First-principles data

Task: estimate the DFT (r2SCAN) result for ordered Sc0.5In0.5N (R3m, #160).
Answer: lowest zone-center optical phonon frequency (negative if imaginary) 109.3 1/cm, lattice thermal conductivity (κ_xx + κ_yy + κ_zz)/3 at room temperature 65.92 W/mK, in-plane (⊥ c) lattice thermal conductivity at room temperature 78.19 W/mK, c-axis lattice thermal conductivity at room temperature 41.38 W/mK and mean κ_lat of the monoisotopic crystal at room temperature 66.26 W/mK

Q: What does SevenNet-l3i5+D3(BJ) (machine-learned potential) give for TiP2O6F2 (P-3m1, #164) (+1.5% biaxial strain in (0001), no Poisson relaxation)?
A: The lowest zone-center optical phonon frequency (negative if imaginary) is 47.70 1/cm.

Q: What does DFT (r2SCAN) give for CdAgCuSiS2Te2 (C2, #5)?
A: The lowest zone-center optical phonon frequency (negative if imaginary) is 30.02 1/cm.

Task: estimate the DFT (r2SCAN) result for hafnium silicate (I41/amd, #141).
Answer: lowest zone-center optical phonon frequency (negative if imaginary) 144.5 1/cm, lattice thermal conductivity (κ_xx + κ_yy + κ_zz)/3 at room temperature 20.25 W/mK, in-plane (⊥ c) lattice thermal conductivity at room temperature 19.36 W/mK, c-axis lattice thermal conductivity at room temperature 22.04 W/mK and mean κ_lat of the monoisotopic crystal at room temperature 20.39 W/mK
Measurements on HfSiO4 (I41/amd) find a thermal conductivity of 11 W/(m K) (polycrystal, 295 K) and a thermal conductivity of 13.3 W/(m K) (polycrystal, 97.6% dense, 303 K, laser flash and hot disk).

Task: estimate the MACE-MPA-0 (machine-learned potential) result for Fe3MoSi2 (P4/mmm, #123) (+0.8% uniaxial strain parallel to [001]).
Answer: lowest zone-center optical phonon frequency (negative if imaginary) 96.03 1/cm

Q: What does DFT (PBEsol) give for TiVSi (P4/nmm) (+2% uniaxial strain along [100], other dimensions held)?
A: The lowest zone-center optical phonon frequency (negative if imaginary) is 158.0 1/cm.

Q: What does PET-OMAD-S (machine-learned potential) give for GaAl2Zr6C3 (C2/m, #12) (under biaxial strain of -2% in the (001) plane)?
A: The lowest zone-center optical phonon frequency (negative if imaginary) is 95.68 1/cm.

Task: estimate the DFT (r2SCAN) result for HgInPS (R3m).
Answer: lowest zone-center optical phonon frequency (negative if imaginary) 29.33 1/cm

Q: What does MACE-MPA-0 (machine-learned potential) give for NiAs-type NbS (P63/mmc)?
A: The lowest zone-center optical phonon frequency (negative if imaginary) is 126.3 1/cm.

Task: estimate the DFT (r2SCAN) result for HfPtCuSi2 (I-4m2).
Answer: lowest zone-center optical phonon frequency (negative if imaginary) 85.20 1/cm

Task: estimate the DFT (PBEsol) result for Be3CdSeTe3 (Amm2, #38).
Answer: lowest zone-center optical phonon frequency (negative if imaginary) 45.50 1/cm, relative permittivity ε_r (electronic contribution, averaged over directions) 7.554 and orientationally averaged refractive index in the long-wavelength limit 2.748

Q: What does DFT (r2SCAN) give for ordered Cd0.25Zn0.75Se (P-4m2, #115) (+1.5% biaxial strain in (110), no Poisson relaxation)?
A: The lowest zone-center optical phonon frequency (negative if imaginary) is 46.52 1/cm.